Relaxed structures from a DFT study of interstitial Ta in As2Se3 (C2/m)

They can include metastable forms and reference structures, such as a clean host or a free molecule. Learned potentials proposed many of the starting structures, and made any amorphous part.

A periodic cell (As20Se30Ta, charge +5), relaxed in r2SCAN+rVV10 with forces of up to 0.20 eV/Å left:
51
Lattice="-0.8078 0 9.4708 6.8407 -9.333 0.0162 6.8407 9.333 0.0162" pbc="T T T"
Se 5.174 -5.463 0.249
Ta 7.325 -3.732 0.242
Se 5.176 -2.002 0.251
Se 11.816 0.002 0.304
Se 4.976 1.867 0.286
Se 4.912 5.6 0.391
As 9.504 0.203 1.307
As 2.662 1.661 1.287
As 2.711 -1.979 1.366
As 9.55 3.845 1.388
As 9.704 -3.73 1.582
Se 7.149 3.762 2.603
Se 7.15 7.436 2.603
Se 6.984 -7.554 2.66
Se 6.985 0.086 2.665
Se 6.808 -3.732 2.822
Se 10.122 -1.91 3.138
Se 3.278 3.774 3.12
Se 3.423 0.088 3.168
Se 10.262 1.779 3.187
Se 3.44 -3.734 3.258
As 7.879 -5.724 4.038
As 7.885 -1.743 4.045
As 1.158 -0.03 4.019
As 7.998 1.897 4.038
As 8.011 5.6 4.069
As 4.92 -5.683 5.526
As 4.915 -1.785 5.522
As 11.767 -0.053 5.488
As 4.922 1.919 5.472
As 4.891 5.599 5.514
Se 2.664 -1.821 6.241
Se 9.463 -3.731 6.258
Se 9.496 0.006 6.314
Se 2.652 1.859 6.301
Se 9.509 3.69 6.262
Se 5.883 -7.573 6.831
Se 5.88 0.104 6.826
Se 5.846 -3.733 6.923
Se 5.731 3.752 6.987
Se 5.731 7.445 6.987
As 3.324 -3.735 8.088
As 10.113 -1.858 8.139
As 3.389 0.045 8.113
As 10.231 1.82 8.138
As 3.276 3.724 8.129
Se 7.618 -5.794 8.977
Se 7.619 -1.666 8.976
Se 1.067 -0.116 9.152
Se 7.909 1.977 9.172
Se 7.862 5.598 9.244

A periodic cell (As20Se30Ta, charge +4, net moment 1 μB), relaxed in r2SCAN+rVV10 with forces of up to 0.30 eV/Å left:
51
Lattice="-0.8078 0 9.4708 6.8407 -9.333 0.0162 6.8407 9.333 0.0162" pbc="T T T"
Se 5.309 5.591 0.084
Se 4.96 -5.606 0.34
Se 4.949 -1.856 0.343
Se 11.842 0.033 0.296
Se 4.998 1.832 0.277
As 9.35 -3.729 1.166
As 2.627 -1.954 1.271
As 9.51 0.197 1.314
As 2.664 1.67 1.301
As 9.482 3.821 1.286
Ta 4.863 5.603 2.551
Se 7.359 -3.728 2.734
Se 7.111 -0.081 2.84
Se 6.98 3.919 2.771
Se 6.969 7.27 2.784
Se 7.121 -7.383 2.856
Se 3.477 -3.732 3.097
Se 3.339 -0.058 3.174
Se 10.163 1.921 3.201
Se 10.49 -1.653 3.296
Se 3.649 3.523 3.275
As 8.185 -5.582 4.238
As 8.182 -1.877 4.234
As 1.181 0.133 4.209
As 7.979 1.762 4.191
As 8.147 5.597 4.179
As 11.694 0.088 5.416
As 4.85 1.774 5.399
As 4.824 5.598 5.429
As 4.91 -5.58 5.461
As 4.906 -1.891 5.46
Se 9.417 -3.73 6.2
Se 2.537 1.833 6.222
Se 2.629 -1.877 6.274
Se 9.39 0.031 6.257
Se 9.474 3.737 6.294
Se 5.784 3.675 6.699
Se 5.789 7.518 6.7
Se 5.849 -3.734 6.831
Se 5.793 -7.424 6.876
Se 5.784 -0.045 6.876
As 3.323 -3.737 8.103
As 10.19 -1.748 8.151
As 3.331 -0.082 8.186
As 10.181 1.943 8.203
As 3.349 3.622 8.154
Se 7.835 5.594 9.078
Se 7.852 -5.546 9.227
Se 7.852 -1.916 9.222
Se 0.954 -0.007 9.164
Se 7.803 1.87 9.178

A periodic cell (As20Se30Ta, charge +5), relaxed in r2SCAN+rVV10 with forces of up to 0.12 eV/Å left:
51
Lattice="-0.8078 0 9.4708 6.8407 -9.333 0.0162 6.8407 9.333 0.0162" pbc="T T T"
Se 4.991 -1.847 0.238
Se 4.947 -5.471 0.312
Se 4.949 1.782 0.308
Se 12.065 0.219 0.524
Se 5.22 5.417 0.511
As 2.63 1.933 1.342
As 9.574 -3.72 1.396
As 2.718 -1.844 1.37
As 9.567 0.028 1.38
As 9.476 3.701 1.368
Se 7.126 -3.688 2.535
Se 7.13 -0.006 2.532
Se 6.997 7.486 2.556
Se 6.981 -7.354 2.667
Se 6.982 3.663 2.677
Se 3.355 -3.761 3.248
Se 3.349 0.062 3.243
Se 10.21 1.893 3.205
Se 3.371 3.748 3.205
Se 10.234 -1.844 3.266
As 7.939 -5.543 4.026
As 7.973 -1.847 4.012
As 1.083 0.086 3.953
As 7.94 1.848 4.028
As 7.932 5.557 3.974
As 4.819 -5.578 5.431
As 4.767 -1.848 5.355
As 4.817 1.883 5.427
As 11.815 0.12 5.492
As 4.96 5.517 5.464
Se 2.532 -1.846 6.228
Se 2.564 1.966 6.311
Se 9.404 3.67 6.325
Se 9.554 -3.669 6.386
Se 9.563 -0.026 6.388
Se 6.047 7.485 6.713
Se 5.857 -7.364 6.831
Se 5.654 -3.689 6.837
Se 5.659 -0.005 6.835
Se 5.858 3.672 6.816
As 10.006 -1.849 7.951
As 3.305 -3.61 8.088
As 3.316 -0.08 8.085
As 10.179 2.084 8.193
As 3.339 3.557 8.175
Se 7.954 -1.853 9.13
Se 7.874 -5.578 9.218
Se 0.857 -0.114 9.234
Se 7.869 1.882 9.217
Se 7.69 5.758 9.246
Ta 5.559 7.482 9.276

A periodic cell (As20Se30Ta, charge +5), relaxed in r2SCAN+rVV10 with forces of up to 0.12 eV/Å left:
51
Lattice="-0.8078 0 9.4708 6.8407 -9.333 0.0162 6.8407 9.333 0.0162" pbc="T T T"
Se 11.871 0.017 0.297
Se 5.031 1.792 0.271
Se 4.872 -5.635 0.372
Se 4.874 -1.893 0.37
As 9.29 -3.766 1.136
As 2.522 -1.969 1.291
As 9.54 0.135 1.337
As 2.7 1.678 1.311
As 9.365 3.78 1.31
Ta 4.931 5.573 2.452
Se 7.299 -3.764 2.609
Se 6.814 3.834 2.849
Se 6.819 7.313 2.845
Se 7.216 -7.429 2.931
Se 7.216 -0.096 2.938
Se 3.337 -3.762 3.075
Se 3.472 -0.088 3.145
Se 10.315 1.894 3.159
Se 10.471 -1.755 3.307
Se 3.631 3.561 3.285
As 8.156 -5.562 4.157
As 8.154 -1.963 4.158
As 8.001 5.575 4.155
As 1.492 0.247 4.441
As 8.341 1.558 4.47
As 11.738 0.065 5.32
As 4.897 1.739 5.304
As 4.822 5.571 5.436
As 4.902 -5.579 5.475
As 4.901 -1.952 5.472
Se 9.396 -0.023 6.142
Se 2.559 1.826 6.13
Se 9.455 -3.763 6.28
Se 2.614 -1.926 6.268
Se 9.454 3.73 6.284
Se 5.764 3.587 6.707
Se 5.764 7.552 6.706
Se 5.761 -7.459 6.833
Se 5.759 -0.07 6.832
Se 5.809 -3.765 6.909
As 3.327 -3.764 8.172
As 10.25 -1.816 8.207
As 3.301 -0.119 8.184
As 10.14 1.923 8.203
As 3.406 3.616 8.171
Se 7.812 5.571 9.092
Se 7.867 -5.596 9.211
Se 7.868 -1.939 9.213
Se 0.948 0.043 9.156
Se 7.789 1.762 9.176
Se 4.534 5.569 9.437

A periodic cell (As20Se30Ta, charge +5), relaxed in r2SCAN+rVV10 with forces of up to 0.11 eV/Å left:
51
Lattice="-0.8078 0 9.4708 6.8407 -9.333 0.0162 6.8407 9.333 0.0162" pbc="T T T"
Se 5.04 -1.826 0.148
Se 8.822 1.906 0.068
Se 4.993 5.527 0.25
Se 5.119 -5.569 0.386
Se 11.939 -0.074 0.455
As 2.649 -1.878 1.023
As 9.489 -3.723 1.139
As 2.437 1.94 1.211
As 9.622 -0.021 1.527
As 9.663 3.759 1.487
Se 7.186 -7.508 2.62
Se 7.056 -0.057 2.691
Se 7.047 3.716 2.671
Se 7.109 7.381 2.737
Se 7.008 -3.739 2.815
Se 3.428 -0.09 3.289
Se 3.385 3.729 3.283
Se 3.462 -3.823 3.419
Se 10.284 -1.884 3.379
Se 10.171 1.818 3.373
As 1.161 -0.105 4.108
As 7.87 1.851 4.094
As 7.952 -5.576 4.194
As 7.953 -1.868 4.15
As 7.94 5.542 4.159
As 4.272 1.842 4.679
As 4.434 -2.281 5.146
As 4.507 5.946 5.194
As 4.782 -5.768 5.48
As 11.625 0.064 5.526
Se 2.463 1.738 6.265
Se 9.244 -3.681 6.363
Se 2.371 -1.945 6.381
Se 5.579 -0.228 6.452
Se 9.393 0.032 6.5
Se 9.378 3.601 6.483
Se 5.598 3.826 6.539
Se 5.659 -3.855 6.689
Se 5.693 7.5 6.745
Se 5.803 -7.508 6.959
As 6.125 1.816 7.738
Ta 3.529 -0.132 7.904
As 3.41 3.914 7.929
As 3.336 -3.977 8.127
As 10.2 -1.73 8.242
As 10.373 1.81 8.329
Se 1.085 -0.005 9.03
Se 7.77 -5.614 9.166
Se 7.84 -1.853 9.242
Se 7.837 5.524 9.23
Se 4.423 1.729 9.449

A periodic cell (As20Se30Ta, charge +4, net moment 1 μB), relaxed in r2SCAN+rVV10 with forces of up to 0.13 eV/Å left:
51
Lattice="-0.8078 0 9.4708 6.8407 -9.333 0.0162 6.8407 9.333 0.0162" pbc="T T T"
Se 5.106 -1.83 0.232
Se 5.096 1.823 0.214
Se 4.962 5.547 0.244
Se 5.032 -5.629 0.364
Se 11.933 -0.058 0.381
As 9.461 -3.701 1.154
As 2.729 -1.89 1.171
As 2.456 1.826 1.273
As 9.585 3.785 1.45
As 9.624 -0.093 1.538
Se 7.153 -7.501 2.605
Se 7.08 -0.063 2.653
Se 7.006 3.71 2.672
Se 7.098 7.368 2.654
Se 7.024 -3.784 2.785
Se 3.433 -3.802 3.209
Se 3.396 -0.051 3.217
Se 10.29 -1.886 3.313
Se 10.195 1.847 3.326
Se 3.416 3.746 3.33
As 1.171 -0.125 4.045
As 7.981 -1.876 4.096
As 7.909 1.842 4.07
As 7.985 5.547 4.086
As 7.96 -5.595 4.184
As 4.382 2.093 4.869
As 4.654 -2.26 5.223
As 4.508 5.854 5.233
As 4.794 -5.747 5.47
As 11.602 0.008 5.472
Se 2.5 1.732 6.33
Se 9.18 -3.685 6.361
Se 2.55 -1.889 6.391
Se 5.616 -0.301 6.443
Se 9.377 0.001 6.399
Se 9.377 3.674 6.42
Se 5.54 3.864 6.432
Se 5.733 -3.882 6.735
Se 5.689 7.462 6.747
Se 5.745 -7.536 6.924
Ta 3.683 -0.058 8.021
As 5.986 1.865 7.983
As 3.193 3.921 7.976
As 3.303 -3.925 8.127
As 10.214 -1.757 8.228
As 10.296 1.788 8.251
Se 1.179 -0.014 9.071
Se 7.732 -5.596 9.173
Se 7.849 5.534 9.2
Se 7.838 -1.849 9.252
Se 7.91 1.735 9.464

A periodic cell (As20Se30Ta, charge +3), relaxed in r2SCAN+rVV10 with forces of up to 0.11 eV/Å left:
51
Lattice="-0.8078 0 9.4708 6.8407 -9.333 0.0162 6.8407 9.333 0.0162" pbc="T T T"
Se 8.823 1.618 0.037
Se 5.096 1.641 0.129
Se 5.026 -1.915 0.172
Se 4.932 5.471 0.205
Se 11.982 -0.129 0.314
Se 5.059 -5.635 0.354
As 9.43 -3.76 1.127
As 2.669 -1.948 1.18
As 2.541 1.74 1.277
As 9.696 -0.177 1.497
As 9.602 3.77 1.515
Se 7.155 -7.563 2.548
Se 7.124 -0.059 2.632
Se 6.991 -3.79 2.724
Se 7.063 3.637 2.665
Se 7.052 7.347 2.663
Se 3.387 -0.11 3.134
Se 3.416 -3.759 3.216
Se 10.267 -1.931 3.281
Se 10.296 1.825 3.318
Se 3.395 3.701 3.278
As 1.181 -0.159 4.017
As 7.943 -5.652 4.081
As 7.931 -1.911 4.051
As 8.024 1.79 4.08
As 7.987 5.52 4.061
As 4.471 2.088 4.9
As 4.396 5.821 5.124
As 11.627 0.019 5.413
As 4.765 -5.62 5.48
As 4.615 -1.859 5.736
Se 2.507 1.684 6.247
Se 5.494 3.935 6.274
Se 9.105 -3.719 6.358
Se 2.336 -1.958 6.382
Se 9.413 -0.02 6.373
Se 9.365 3.63 6.399
Se 5.648 7.396 6.673
Se 5.762 -7.504 6.835
Se 5.643 -3.799 6.929
Se 5.895 0.506 6.955
Ta 3.631 -0.199 7.802
As 3.103 3.846 7.97
As 3.276 -3.977 8.221
As 10.216 -1.835 8.155
As 10.307 1.763 8.221
As 6.159 2.563 8.303
Se 1.194 -0.038 9.048
Se 7.714 -5.645 9.131
Se 7.844 -1.877 9.241
Se 7.767 5.431 9.269

A periodic cell (As40Se60Ta, charge +3), relaxed in r2SCAN+rVV10:
101
Lattice="-13.6814 0 -0.0324 -6.0329 9.333 -9.487 -6.0329 -9.333 -9.487" pbc="T T T"
Se -13.959 0.053 -18.625
As -16.342 0.052 -17.669
Se -11.876 -1.876 -16.323
Se -18.752 0.003 -16.266
Se -11.898 1.853 -16.293
Se -22.335 -0.023 -15.87
Se -15.528 -1.855 -15.824
Se -15.502 1.829 -15.81
As -10.854 -3.739 -14.95
As -17.768 -1.844 -14.851
As -10.9 -0.021 -14.948
As -17.744 1.858 -14.907
As -10.978 3.691 -14.891
As -21.267 2.132 -14.081
As -14.135 -3.782 -13.677
As -14.146 3.762 -13.651
As -14.077 -0.024 -13.58
As -21.012 -1.75 -13.161
Se -19.909 3.934 -12.892
Se -9.548 -5.622 -12.703
Se -16.356 -3.738 -12.717
Se -9.618 -1.874 -12.55
Se -16.297 0.008 -12.647
Se -9.483 1.767 -12.589
Se -16.322 3.687 -12.624
Se -9.57 5.597 -12.535
Se -13.128 -5.627 -12.32
Se -13.136 5.606 -12.291
Se -13.126 -1.906 -12.228
Se -13.1 1.86 -12.197
Se -20.046 -3.782 -12.084
Se -19.871 0.743 -11.846
Ta -8.407 -0.175 -11.052
As -15.551 -5.641 -10.917
As -15.478 -1.87 -10.872
As -15.35 1.893 -10.855
As -8.795 -7.474 -10.816
As -8.752 -3.895 -10.758
As -8.878 3.971 -10.818
As -15.533 5.588 -10.838
As -8.771 7.574 -10.706
As -19.89 2.741 -10.385
Se -17.906 -5.626 -9.942
Se -10.879 -0.017 -9.902
Se -11.14 -7.45 -9.82
Se -17.879 -1.883 -9.833
Se -11.065 3.697 -9.841
Se -17.878 5.551 -9.82
Se -11.118 7.486 -9.797
Se -11.142 -3.773 -9.747
Se -17.723 1.862 -9.654
Se -14.703 -3.787 -9.269
Se -7.843 -1.975 -9.297
Se -14.706 -7.503 -9.246
Se -7.875 -5.655 -9.216
Se -14.568 -0.084 -9.186
Se -14.579 3.774 -9.217
Se -14.692 7.476 -9.225
Se -7.92 5.66 -9.114
Se -7.794 1.403 -8.997
As -17.076 -3.762 -8.45
As -17.033 -7.552 -8.277
As -10.234 -1.9 -8.289
As -17.043 7.441 -8.253
As -10.277 1.829 -8.163
As -10.253 -5.633 -8.147
As -16.852 -0.138 -8.086
As -16.903 3.803 -8.118
As -10.236 5.698 -8.078
Se -12.638 -5.623 -6.845
Se -5.843 -3.806 -6.794
Se -12.604 -1.921 -6.782
Se -5.764 -0.073 -6.769
Se -12.578 1.853 -6.828
Se -5.738 3.683 -6.815
Se -12.681 5.613 -6.701
Se -16.241 -1.913 -6.401
Se -9.404 -3.781 -6.315
Se -9.432 -0.025 -6.297
Se -16.175 1.843 -6.315
Se -9.398 3.758 -6.317
Se -16.244 5.685 -6.33
Se -16.294 -5.588 -6.215
As -11.627 -3.764 -5.407
As -4.819 -1.919 -5.448
As -11.626 -0.052 -5.361
As -4.74 1.828 -5.388
As -11.608 3.729 -5.353
As -15.004 -3.435 -4.177
As -8.12 -1.868 -4.185
As -8.111 1.837 -4.213
As -14.914 0.052 -4.105
As -14.937 3.763 -4.109
Se -10.349 -1.895 -3.23
Se -3.497 -0.035 -3.19
Se -10.334 1.846 -3.25
Se -7.118 -0.015 -2.8
Se -13.923 -1.792 -2.698
Se -13.956 1.892 -2.742
As -9.506 -0.031 -1.374
Se -11.884 0.008 -0.367

A periodic cell (As20Se30Ta, net moment 1 μB), relaxed in r2SCAN+rVV10:
51
Lattice="-0.8078 0 9.4708 6.8407 -9.333 0.0162 6.8407 9.333 0.0162" pbc="T T T"
Se 5.069 -5.614 0.196
Se 5.068 -1.852 0.193
Se 11.955 -0.047 0.189
Se 5.113 1.915 0.17
Se 5.092 5.598 0.268
As 9.637 -3.732 1.186
As 2.755 -1.87 1.348
As 9.605 -0.058 1.397
As 2.763 1.928 1.379
As 9.598 3.738 1.365
Se 6.744 -3.731 2.45
Se 7.244 -7.447 2.746
Se 7.245 -0.018 2.745
Se 7.281 3.66 2.797
Se 7.282 7.536 2.794
Se 3.549 -3.735 3.219
Se 10.688 -1.797 3.23
Se 3.846 3.662 3.216
Se 3.66 0.006 3.274
Se 10.501 1.859 3.291
As 7.289 -5.418 4.118
As 7.292 -2.046 4.118
Ta 9.474 -3.733 4.204
As 1.448 -0.006 4.224
As 8.289 1.873 4.242
As 8.152 5.599 4.152
As 5.161 5.597 5.051
As 4.683 -5.623 5.343
As 4.682 -1.848 5.343
As 11.563 0.004 5.338
As 4.723 1.86 5.322
Se 9.355 -0.058 6.309
Se 2.512 1.922 6.289
Se 2.382 -1.821 6.353
Se 9.224 3.686 6.369
Se 8.92 -3.732 6.54
Se 5.721 -7.434 6.704
Se 5.715 -0.035 6.706
Se 5.645 3.793 6.71
Se 5.646 7.404 6.709
Se 5.603 -3.733 6.775
As 10.277 -1.837 8.13
As 3.297 0.015 8.1
As 10.142 1.851 8.118
As 3.432 3.701 8.112
As 3.352 -3.734 8.155
Se 7.862 -5.606 9.343
Se 7.864 -1.863 9.343
Se 1.044 0.047 9.289
Se 7.889 1.817 9.303
Se 7.819 5.597 9.374

A periodic cell (As20Se30Ta, charge +4, net moment 1 μB), relaxed in r2SCAN+rVV10:
51
Lattice="-0.8078 0 9.4708 6.8407 -9.333 0.0162 6.8407 9.333 0.0162" pbc="T T T"
Se 8.788 1.783 0.039
Se 5.024 -1.863 0.157
Se 4.973 5.511 0.251
Se 5.091 -5.617 0.357
Se 11.933 -0.082 0.393
As 9.481 -3.707 1.159
As 2.675 -1.908 1.173
As 2.532 1.86 1.292
As 9.636 -0.13 1.531
As 9.637 3.782 1.526
Se 7.217 -7.487 2.583
Se 7.058 -0.056 2.645
Se 7.056 3.684 2.63
Se 7.091 7.379 2.683
Se 7.006 -3.754 2.765
Se 3.419 -0.063 3.237
Se 3.449 -3.773 3.302
Se 10.274 -1.884 3.289
Se 3.41 3.755 3.329
Se 10.212 1.816 3.352
As 7.951 -1.875 4.08
As 1.189 -0.108 4.056
As 7.923 1.827 4.066
As 7.97 5.536 4.084
As 7.962 -5.569 4.178
As 4.387 2.059 4.874
As 4.496 5.86 5.221
As 4.488 -2.126 5.347
As 4.731 -5.719 5.441
As 11.645 0.022 5.473
Se 2.458 1.749 6.278
Se 9.185 -3.692 6.376
Se 2.305 -1.947 6.391
Se 9.415 -0.006 6.428
Se 9.349 3.619 6.429
Se 5.556 3.909 6.376
Se 5.646 -0.118 6.6
Se 5.644 -3.83 6.728
Se 5.687 7.461 6.764
Se 5.757 -7.508 6.891
Ta 3.485 -0.194 7.853
As 6.256 2.019 7.922
As 3.261 3.874 7.996
As 3.298 -3.992 8.194
As 10.206 -1.778 8.208
As 10.315 1.777 8.253
Se 1.131 0.009 9.126
Se 7.794 -5.626 9.161
Se 7.839 -1.851 9.249
Se 7.82 5.478 9.276
Se 4.402 1.689 9.452

A periodic cell (As40Se60Ta, charge +5), relaxed in r2SCAN+rVV10:
101
Lattice="-13.6814 0 -0.0324 -6.0329 9.333 -9.487 -6.0329 -9.333 -9.487" pbc="T T T"
Se -13.932 -0.016 -18.569
As -16.29 0.018 -17.631
Se -11.832 -1.911 -16.285
Se -18.758 -0.001 -16.255
Se -11.922 1.828 -16.312
Se -15.477 -1.843 -15.796
Se -15.546 1.852 -15.766
Se -22.348 -0.014 -15.719
As -10.894 -3.761 -14.874
As -10.992 -0.019 -14.901
As -17.812 1.869 -14.88
As -11.033 3.707 -14.902
As -17.723 -1.817 -14.845
As -21.478 1.859 -14.274
As -21.229 -2.245 -13.845
As -14.11 -3.737 -13.667
As -14.137 3.724 -13.666
As -14.127 -0.024 -13.619
Se -16.356 -3.736 -12.75
Se -9.537 -5.664 -12.551
Se -16.328 0.022 -12.599
Se -9.585 1.77 -12.622
Se -16.32 3.677 -12.607
Se -9.651 5.668 -12.573
Se -9.589 -1.923 -12.542
Se -20.006 -3.838 -12.378
Se -20.126 -0.181 -12.386
Se -19.985 3.924 -12.446
Se -13.147 -5.604 -12.263
Se -13.129 -1.882 -12.251
Se -13.073 1.846 -12.265
Se -13.146 5.591 -12.319
As -19.674 1.925 -11.166
Ta -8.6 -0.115 -10.96
As -15.471 -5.626 -10.927
As -15.488 -1.859 -10.854
As -15.308 1.87 -10.876
As -8.774 3.928 -10.9
As -15.439 5.591 -10.917
As -8.764 -3.918 -10.768
As -8.751 -7.52 -10.729
As -8.756 7.554 -10.738
Se -17.924 -5.627 -9.895
Se -10.933 0.005 -9.875
Se -11.096 -7.476 -9.789
Se -11.069 -3.75 -9.777
Se -17.87 -1.891 -9.828
Se -11.085 3.734 -9.797
Se -17.84 5.589 -9.825
Se -11.098 7.478 -9.79
Se -17.625 1.9 -9.615
Se -7.697 1.792 -9.409
Se -14.689 -7.476 -9.273
Se -14.679 -3.783 -9.267
Se -7.84 -1.825 -9.27
Se -14.63 7.486 -9.292
Se -14.54 -0.097 -9.2
Se -14.499 3.771 -9.245
Se -7.891 5.606 -9.187
Se -7.896 -5.642 -9.113
As -17.072 -7.487 -8.387
As -17.055 -3.744 -8.418
As -17.003 7.447 -8.425
As -10.18 -1.892 -8.223
As -10.35 1.978 -8.161
As -16.773 3.764 -8.19
As -10.239 -5.66 -8.131
As -16.784 -0.067 -8.09
As -10.194 5.697 -8.142
Se -12.463 1.88 -6.872
Se -12.706 -5.612 -6.784
Se -5.848 -3.742 -6.795
Se -12.589 -1.905 -6.759
Se -5.74 -0.001 -6.827
Se -5.7 3.734 -6.826
Se -12.645 5.639 -6.691
Se -16.155 1.835 -6.369
Se -9.451 -3.755 -6.282
Se -9.345 -0.035 -6.262
Se -9.386 3.765 -6.311
Se -16.338 -5.618 -6.199
Se -16.235 -1.903 -6.237
Se -16.194 5.572 -6.155
As -11.693 -3.766 -5.368
As -4.867 -1.86 -5.414
As -11.545 -0.062 -5.351
As -4.753 1.846 -5.44
As -11.559 3.841 -5.287
As -15.162 -3.488 -4.251
As -8.159 -1.863 -4.279
As -8.102 1.855 -4.23
As -14.937 0.044 -4.081
As -14.936 3.58 -4.07
Se -10.342 -1.9 -3.226
Se -10.31 1.849 -3.25
Se -3.514 0.022 -3.117
Se -13.989 -1.836 -2.814
Se -7.129 -0.017 -2.831
Se -13.914 1.817 -2.663
As -9.415 -0.007 -1.452
Se -11.873 -0.034 -0.398

A periodic cell (As40Se60Ta, charge +5), relaxed in r2SCAN+rVV10:
101
Lattice="-13.6814 0 -0.0324 -6.0329 9.333 -9.487 -6.0329 -9.333 -9.487" pbc="T T T"
Se -13.948 0.022 -18.587
As -16.311 0.066 -17.664
Se -11.834 -1.89 -16.3
Se -18.766 0.062 -16.277
Se -11.891 1.825 -16.295
Se -15.475 -1.803 -15.848
Se -15.532 1.864 -15.792
Se -22.316 -0.026 -15.738
As -10.88 -3.77 -14.917
As -10.952 -0.029 -14.897
As -17.796 1.898 -14.894
As -10.999 3.688 -14.884
As -17.719 -1.726 -14.845
As -21.433 1.867 -14.276
As -21.13 -2.201 -13.775
As -14.101 -3.731 -13.7
As -14.123 -0.003 -13.58
As -14.094 3.736 -13.639
Se -16.417 -3.713 -12.859
Se -9.553 -5.67 -12.635
Se -9.576 -1.952 -12.595
Se -16.339 0.035 -12.6
Se -9.544 1.756 -12.638
Se -16.295 3.693 -12.611
Se -19.887 3.9 -12.579
Se -9.602 5.625 -12.532
Se -20.088 -0.234 -12.437
Se -13.18 -5.582 -12.299
Se -20.002 -3.878 -12.35
Se -13.136 5.586 -12.286
Se -13.158 -1.897 -12.239
Se -13.08 1.834 -12.219
As -19.609 1.931 -11.092
Ta -8.593 -0.167 -11.027
As -15.496 -5.662 -10.92
As -15.373 1.916 -10.871
As -15.423 5.613 -10.9
As -8.765 -7.507 -10.777
As -8.752 -3.93 -10.786
As -15.499 -1.809 -10.77
As -8.825 3.922 -10.805
As -8.777 7.563 -10.715
Se -17.953 -5.67 -9.902
Se -10.882 -0.001 -9.901
Se -11.106 -7.442 -9.833
Se -11.072 -3.742 -9.792
Se -17.911 -1.923 -9.815
Se -11.093 3.716 -9.791
Se -17.856 5.608 -9.809
Se -11.12 7.498 -9.783
Se -17.687 1.92 -9.609
Se -7.642 1.713 -9.414
Se -14.691 -7.445 -9.303
Se -14.712 -3.795 -9.253
Se -7.826 -1.881 -9.32
Se -14.638 7.512 -9.277
Se -7.878 -5.653 -9.154
Se -14.589 -0.137 -9.168
Se -14.55 3.781 -9.205
Se -7.916 5.619 -9.125
As -17.083 -7.488 -8.362
As -17.09 -3.782 -8.419
As -17.032 7.466 -8.391
As -10.176 -1.903 -8.274
As -10.223 -5.653 -8.143
As -10.363 1.995 -8.107
As -16.849 3.852 -8.149
As -10.228 5.759 -8.088
As -16.862 -0.17 -8.021
Se -12.467 1.786 -6.927
Se -12.685 -5.593 -6.815
Se -5.858 -3.79 -6.771
Se -12.571 -1.927 -6.812
Se -5.757 -0.056 -6.796
Se -5.734 3.701 -6.82
Se -12.634 5.705 -6.595
Se -16.189 1.796 -6.352
Se -9.409 -3.772 -6.298
Se -16.246 -1.948 -6.343
Se -9.383 3.789 -6.301
Se -16.313 -5.613 -6.194
Se -9.336 -0.048 -6.234
Se -16.202 5.59 -6.245
As -11.665 -3.756 -5.404
As -4.85 -1.919 -5.412
As -11.598 -0.039 -5.416
As -4.766 1.827 -5.413
As -11.453 3.993 -5.09
As -8.184 -1.848 -4.292
As -8.144 1.843 -4.27
As -14.958 3.587 -4.15
As -15.034 -3.513 -4.061
As -14.919 0.006 -4.088
Se -10.346 1.848 -3.269
Se -10.344 -1.91 -3.211
Se -3.506 -0.02 -3.148
Se -7.146 -0.005 -2.855
Se -13.954 -1.799 -2.68
Se -13.926 1.824 -2.737
As -9.431 -0.027 -1.451
Se -11.884 -0.019 -0.385
